Calculated properties

Task: estimate the PBEsol result for CoNi3Sn4 (R3).
Answer: formation energy -0.07 eV/atom

Q: What does MACE-MPA-0+D3(BJ) (machine-learned potential) give for As2OSe2 (P4/nmm)?
A: The formation energy is -0.32 eV/atom.

Task: estimate the PBE result for rhombohedral LiNiO2 (remark: doubtful: it includes the strain energy of another functional's geometry).
Answer: formation energy -1.29 eV/atom
In experiments on it, the formation enthalpy is -593.2 kJ/mol (powder, 298 K, high-temperature oxide melt drop solution calorimetry).

Task: estimate the PET-OMat-S (machine-learned potential) result for MoN2Ru (P-3m1).
Answer: formation energy 0.04 eV/atom

Q: What does PBE give for Ag2CuSn (P21/m) (remark: doubtful: it includes the strain energy of another functional's geometry)?
A: The formation energy is 0.04 eV/atom.

Task: estimate the PBEsol result for HfO6Pb2Sn (P4/mmm).
Answer: formation energy -1.99 eV/atom

Q: What does PBE give for MoRu4TaTi2 (P4/mmm)?
A: The formation energy is -0.35 eV/atom.

Task: estimate the PBE result for Ni4MgSi (P-6m2).
Answer: formation energy -0.24 eV/atom

Q: What does optB88-vdW give for AuCuSn2 (P-3m1)?
A: The formation energy is -0.03 eV/atom.

Task: estimate the PBE result for Sc3GaN4 (C2/m).
Answer: formation energy -1.47 eV/atom

Q: What does SevenNet-l3i5+D3(BJ) (machine-learned potential) give for ScAsO4 (I-4)?
A: The formation energy is -2.13 eV/atom.

Q: What does PBE give for CoFe2Ni (P2/m) (remark: doubtful: it includes the strain energy of another functional's geometry)?
A: The formation energy is 0.04 eV/atom.

Q: What does PBEsol give for NiRu (P4/mmm)?
A: The formation energy is 0.16 eV/atom.

Task: estimate the PET-OMat-S (machine-learned potential) result for Cd2Sb2Sr (P-3m1).
Answer: formation energy -0.50 eV/atom

Q: What does PET-MAD-S 1.6+D3(BJ) (machine-learned potential) give for W3MoS6Se2 (Imm2)?
A: The formation energy is -0.93 eV/atom.

Task: estimate the PBE result for HfO8Si3 (Immm) (remark: doubtful: it includes the strain energy of another functional's geometry).
Answer: formation energy -2.67 eV/atom

Task: estimate the r²SCAN result for AlEuPtZn2 (Imm2) (remark: doubtful: it includes the strain energy of another functional's geometry).
Answer: formation energy -0.65 eV/atom

Q: What does PBE give for AsFe2O5 (Imma) (remark: doubtful: it includes the strain energy of another functional's geometry)?
A: The formation energy is -1.13 eV/atom.

Q: What does PBE give for Co2Ni2SiGe (Pm)?
A: The formation energy is -0.34 eV/atom.

Q: What does PBE give for SrCaFeNbO6 (F-43m) (remark: not the ground state)?
A: The formation energy is -2.47 eV/atom.

Task: estimate the PBE result for NaHZnP2O7 (P-1).
Answer: formation energy -1.98 eV/atom

Q: What does PBE+D3(BJ) give for AsIn3P2 (P3m1)?
A: The formation energy is -0.20 eV/atom.

Q: What does PBEsol give for a free-standing 2D crystal of SSeV (remark: doubtful: it includes the strain energy of another functional's geometry)?
A: The formation energy is -0.81 eV/atom.

Task: estimate the r²SCAN result for C2TiV (R-3m).
Answer: formation energy -0.83 eV/atom

Task: estimate the PBEsol result for InB2Sb3 (Imm2) (remark: doubtful: it includes the strain energy of another functional's geometry).
Answer: formation energy 0.42 eV/atom

Task: estimate the PBEsol result for Ba2O9PbTi3 (Cmm2).
Answer: formation energy -2.95 eV/atom

Q: What does LDA give for ordered In0.5Ga0.5Se (P-6m2)?
A: The formation energy is -0.51 eV/atom.

Task: estimate the SevenNet-l3i5 (machine-learned potential) result for PbSnO2S (P4/mmm).
Answer: formation energy -0.85 eV/atom

Task: estimate the optB88-vdW result for ordered HgTe0.5S0.5 (Ima2) (remark: doubtful: it includes the strain energy of another functional's geometry).
Answer: formation energy 0.11 eV/atom

Task: estimate the MS2 result for AlC2InZr4 (P-6m2) (remark: doubtful: it includes the strain energy of another functional's geometry).
Answer: formation energy -0.76 eV/atom

Q: What does MS2 give for SnWS2Se2 (P2/m) (remark: doubtful: it includes the strain energy of another functional's geometry)?
A: The formation energy is -0.31 eV/atom.

Task: estimate the PBEsol result for Co2Fe2Ni3Pd (Pmm2).
Answer: formation energy -0.03 eV/atom